Calculated properties

According to PET-OMat-S (machine-learned potential), HfVNb2N4 (space group P2/m) has a lowest ω_opt(Γ) (< 0 if imaginary) of -183.5 cm⁻¹.
According to HSE06 hybrid DFT, a sheet of MoTe2 has a computed bandgap of 0.0 eV.
According to DFT-LDA, rutile MoO2 (space group P42/mnm) (remark: doubtful: it includes the strain energy of another functional's geometry) has a ΔE_f of -2.1 eV/atom. In the lab, it shows a formation enthalpy of -130 kcal/mol (tetragonal, TiO2 type, 298 K).
According to r2SCAN meta-GGA, HfSi2 (space group Fm-3m) has a mean atomic volume of 20 Å^3/atom. In experiments on HfSi2 (Cmcm), the volume is 16.23 Å³/atom (diffraction).
At the MACE-MPA-0 (machine-learned potential) level, Co₄NbW (space group F-43m) shows a mean atomic volume of 12 Å^3/atom.
According to LAK, Si5GeP8 (space group Pm) has a computed minimum direct band gap of 0.593 eV.
At the DFT (PBE) level, SnHgCu₂Se₄ (space group I-4) (+2% biaxial strain in the (001) plane) shows a lattice strain Δd/d_0 of the (001) planes of -2.595 %.
At the MEAM (force field) level, Ni₇Co₂Fe₃ (space group Amm2) (-1% uniaxial strain along [001]) shows an E_strained − E_unstrained of 0.893 meV/atom and a σ (uniaxial, tension positive) of -2.577 GPa.
According to PBE0, Ga₂PSb (space group P-4m2) (on the lattice of In2PSb) (remark: doubtful: the run may have ended in a false, metastable or unconverged electronic or spin state) has a computed minimum direct band gap of 0.559 eV.
At the PW91 level, ZrHfCN (space group P2₁/m) shows a computed bandgap of 0.0 eV.
At the DFT-LDA level, BaGeO3 (space group P63/mmc) shows a computed minimum direct band gap of 3.579 eV.
According to WC, platinum monogermanide (space group P2₁3) has a density of states within about 0.2 eV of the Fermi energy of 0.306 states/eV per atom.